Calculations on cubic indium phosphide [F-43m] with LDA yield a shear modulus (Hill average) of 33.90 GPa, a Young's modulus (Hill average) of 87.68 GPa, an elastic constant C11 of 100.2 GPa, an elastic constant C12 of 55.98 GPa and an elastic constant C44 of 45.13 GPa. In experiments on InP (F-43m), the shear modulus is 33 GPa, the Young's modulus is 93.8 GPa (zincblende, isotropic polycrystal average), the C11 is 102.2 GPa (zinc-blende, single crystal, 298 K, average of three measurements, ultrasound velocity), the C12 is 57.6 GPa (cubic ZnS structure) and the C44 is 45.6 GPa (298 K).

Calculations on AlBN2 [Amm2] (at 3 GPa) with rev-vdW-DF2 (remark: doubtful) yield a lattice constant a of 5.260 Å.

With PBEsol, we obtain for α-germanium telluride [R3m] (under biaxial strain of -1.6% in the (11-20) plane) a lattice constant a of 4.121 Å, a lattice constant c of 10.32 Å, a density of 6.501 g/cm³, a mean distance to the nearest neighbour of 2.809 Å, a shortest distance from Ge to its first shell of neighbours of 2.809 Å and a longest distance from Ge to its first shell of neighbours of 3.094 Å. In the lab, unstrained GeTe (R3m) shows a density of 6.19 g/cm³ (298 K). In the lab, unstrained GeTe (rhombohedral, R3m) shows a = 4.164, c = 10.69 Å (298 K, hexagonal axes).

With MACE-MPA-0 (machine-learned potential), we obtain for TaWMoRu [F-43m] (remark: without LO-TO splitting) a top optical phonon of 214 cm-1.

Calculations on Cd2HgS3 [I-4m2] (under biaxial strain of +2% in the (001) plane) with Stillinger-Weber (force field) yield a volume of 25.5 Å³/atom.

With PBEsol, we obtain for LiNbO2 (lithium niobite) [P63/mmc] (under biaxial strain of +1% in the (11-20) plane) a volume of 9.6 Å³/atom. Experimentally, unstrained LiNbO2 (P63/mmc) has a volume of 9.66 Å³/atom (diffraction).

With PET-OMat-S (machine-learned potential), we obtain for Hg2STe [P3m1] (under biaxial strain of +1% in the (0001) plane) (remark: without LO-TO splitting) a top optical phonon of 218 cm-1.

Calculations on BVSi2 [R3m] (pressurized to 2 GPa) with PET-OMat-S (machine-learned potential) yield a volume of 12.3 Å³/atom.

Calculations on Li6O2ClBr [P4/mmm] (under biaxial strain of +2% in the (001) plane) with PBEsol yield an energy relative to the unstrained cell of 2.970 meV/atom and a mean in-plane stress, positive in tension of 1.966 GPa.

Calculations on Ag2CuSn [Pm] ([010] axis strained by +1.6%, remaining dimensions unchanged) with rev-vdW-DF2 yield a density of states within about 0.4 eV of the Fermi level of 0.262 states/eV per atom.

With HSE06, we obtain for V2O5 (vanadium pentoxide) [Cmcm] a computed band gap of 3.54 eV. Experiment gives V2O5 (Pmmn) a band gap of 2.06 eV (powder, diffuse reflectance).

With PBEsol, we obtain for a sheet of GeSe (germanium selenide) (+0.8% uniaxial strain along the shortest lattice vector) a hole mass (harmonic mean over directions) of 0.117 m_e, an energy relative to the unstrained cell of 0.277 meV/atom and a uniaxial stress, positive in tension of 0.335 N/m.